| crystal | space group | case | functional | remark | highest zone-center phonon frequency [cm⁻¹] | measured |
|---|---|---|---|---|---|---|
| dimanganese phosphide | No. 194 | - | PBEsol | doubtful: it relaxed to a cell whose proportions differ from the given one's by over 8%; without LO-TO splitting | 491 | - |
| La2NOCl | No. 156 | - | SG4 | without LO-TO splitting | 508 | - |
| Sc2Y2GaAs5 | No. 166 | - | PET-OMAD-S (machine-learned potential) | without LO-TO splitting | 246 | - |
| Cd2MnReO6 | No. 225 | - | CHGNet 0.3.0 (machine-learned potential) | without LO-TO splitting | 811 | - |
| C10H22MnN4O16P4 | No. 2 | 5 GPa | r2SCAN+rVV10 | without LO-TO splitting | 3615 | - |
| copper disulfide | No. 166 | - | rev-vdW-DF2 | without LO-TO splitting | 271 | CuS2 (Pa-3): highest zone-centre phonon 512 cm⁻¹ (powder, Raman scattering in a diamond anvil cell) |
| Mg3CuZn2CdSi2 | No. 38 | - | PET-MAD-S 1.6 (machine-learned potential) | without LO-TO splitting | 307 | - |
| BaSrZn4O6 | No. 12 | - | rigid-ion Morse (force field) | doubtful: it relaxed to a cell whose proportions differ from the given one's by over 8%; without LO-TO splitting | 651 | - |
| Li3NpO4 | No. 69 | - | SevenNet-l3i5 (machine-learned potential) | without LO-TO splitting | 621 | - |
| La4ZnAg5 | No. 38 | - | PBEsol | without LO-TO splitting | 171 | - |
| Al2GaPAs2 | Imm2 | +2.25% shear strain between [100] and [001] | PBEsol | without LO-TO splitting | 424 | - |
| Lu4Sc2RhO12 | P1 | - | MACE-MPA-0 (machine-learned potential) | without LO-TO splitting | 601 | - |